DFT results

When orthorhombic AgGe<sub>3</sub>Rh<sub>2</sub>Sc<sub>3</sub> (space group Amm2, no. 38) is calculated with DFT-PBEsol, the calculated band-gap energy is 0.0 eV.
Experiment gives bulk SrTa2O6 (Pnma) a band gap of 4.4 eV (powder, diffuse-reflection absorption spectroscopy). We ran DFT-HSE06 on the (010) monoclinic strontium metatantalate surface (space group C2/m, no. 12) (film thickness 5.8 Å) and found that its calculated band-gap energy is 5.6 eV.
When the (11-20) rhombohedral Ca<sub>2</sub>Ga<sub>2</sub>Mg<sub>2</sub>Sr surface (space group R-3m, no. 166) (film thickness 7.3 Å) is calculated with DFT-HSE06, the calculated band-gap energy is 0.0 eV.
We ran DFT-HSE06 on the (100) tetragonal AlFe<sub>2</sub>Zn surface (space group I-4m2, no. 119) (film thickness 5.4 Å) and found that its calculated band-gap energy is 0.0 eV.